Calculated properties

α′-Ag3In by DFT (PBE) -> average volume per atom 19.0 A^3/atom [experiment: volume = 17.79 Å³/atom (diffraction)]
SbAlO3 (P4mm), under 2 GPa by rev-vdW-DF2 -> relative volume change -1.817 %
FeNi5 (P-3m1), at 6 GPa by DFT (PBE) -> relative volume change -2.859 %
AsGa3N4 (P3m1) by GFN1-xTB (tight binding) -> lowest q = 0 optical phonon frequency ν_opt (minus sign if imaginary) -84.68 1/cm
TiHfSiGe (Pmmm) by PET-OMAD-S (machine-learned potential) -> lowest q = 0 optical phonon frequency ν_opt (minus sign if imaginary) -49.86 1/cm
HfTiN2 (P-6m2), -2% biaxial strain in the (10-10) plane by CHGNet 0.3.0 (machine-learned potential) -> average volume per atom 10.8 A^3/atom
WMo2SnTe8, sheet, +0.75% uniaxial strain in its plane, at right angles to a shortest lattice vector by PBE+D3(BJ) -> cell parameter a 3.491 Å, lattice constant b 6.313 Å, average nearest-neighbor distance 2.774 Å, thickness d from the bottommost to the topmost atom 11.24 Å, shortest center-to-vertex distance in the Sn coordination polyhedron 2.889 Å, distance from Sn to its farthest first-shell neighbor 3.491 Å
ordered Cd0.75Zn0.25Cl2, sheet by HSE06@PBE -> electron affinity 3.07 eV
Mg5Zn2O7 (I4/mmm), +2.4% uniaxial strain along [001], other dimensions held by rigid-ion Morse (force field) -> strain energy 4.552 meV atom⁻¹, σ_uniaxial (tensile > 0) 6.118 GPa
NiSnBr6 (R3) by DFT-LDA (remark: doubtful: it includes the strain energy of another functional's geometry) -> E_form -0.82 eV atom⁻¹
δ-MoN (P63mc), under uniaxial strain of -1.5% in the [0001] direction by DFT (PBEsol) -> average volume per atom 9.8 A^3/atom [experiment: unstrained MoN (P63mc): volume = 10.01 Å³/atom (diffraction)]
Sr2MoVO6 (P4/mmm) by DFT-LDA -> cell parameter a 3.858 Å, lattice parameter c 7.685 Å, density ρ 6.071 g/cm3, average nearest-neighbor distance 2.057 Å